At the PBEsol level, Bi2RuAlO6 (#12) (under 3 GPa) shows a calculated band gap of 0.00 eV. According to PBEsol, ilmenite-type MnCoO3 has a net spin moment of 0.00 μB per atom. In the lab, it shows a saturation moment per atom of 0.144 μB (ilmenite, extrapolated to 0 K and infinite field). At the SevenNet-l3i5 (machine-learned potential) level, LaBiSc2O6 (#156) shows an E_f of -2.77 eV per atom. According to PBEsol, VW (#141) (under biaxial strain of -1.5% in the (001) plane) has an a-axis length of 6.043 Å, a length of lattice vector c of 6.218 Å, a ρ of 13.73 g/cm^3, a nearest-neighbor distance averaged over all atoms of 2.642 Å, a d_min(W–first shell) of 2.642 Å and a maximum first-shell W–neighbour separation r_max of 2.642 Å. At the rev-vdW-DF2 level, 2H-WSe2 (P63/mmc) (-2.25% biaxial strain in the (0001) plane) (remark: without LO-TO splitting) shows an ω_max(Γ) of 306 1/cm. When unstrained WSe2 (P63/mmc) is measured, the highest zone-centre phonon is 310 cm⁻¹ (resonant Raman scattering). According to PBEsol, PtCoGeSi (#6) ((100) plane strained biaxially by +3%, remaining dimensions unchanged) has an electronic density of states near the Fermi level (within about 0.2 eV) of 0.221 states/eV per atom, an elastic strain energy of 26.98 meV/atom and a half-trace of the in-plane stress tensor (compression negative) of 9.933 GPa. According to TPSS, TaTiNb2Cu4 (#99) (under 16 GPa) has an electronic density of states near the Fermi level (within about 0.2 eV) of 0.792 states/eV per atom. At the PBE level, B11 TiAg (P4/nmm) (-0.75% uniaxial strain along [100]) shows an electronic density of states near the Fermi level (within about 0.2 eV) of 0.472 states/eV per atom and a Fermi-surface average of vF of 3.863 10⁵ m/s. At the PBEsol level, FeCo2 (C2/m) (-1.5% biaxial strain in the (001) plane) shows a cell volume per atom of 10.5 Å3/atom. According to PBE+D3(BJ), 1T-platinum ditelluride has a cell volume per atom of 24.0 Å3/atom. In experiments on it, the volume is 24.43 Å³/atom (diffraction). At the rev-vdW-DF2 level, Sn2Si4C3Ge3 (#156) (under uniaxial strain of +1.6% in the [1-100] direction, other dimensions fixed) shows an electronic density of states near the Fermi level (within about 0.4 eV) of 0.174 states/eV per atom, an elastic strain energy of 2.336 meV/atom and a uniaxial stress (+ tensile, − compressive) of 2.598 GPa. At the PBEsol level, Hf4NbN5 (#166) shows an electronic density of states near the Fermi level (within about 0.2 eV) of 0.295 states/eV per atom.